Calculated properties

When monoclinic C2H10MgN8O4 (P21/c) is calculated with r²SCAN+rVV10, the volume is 8.8 Å³/atom. As measured, it has a volume of 9.19 Å³/atom (173 K, diffraction). When orthorhombic BaCu3Ga2 (Cmcm) is calculated with r2SCAN, the volume is 18.4 Å³/atom.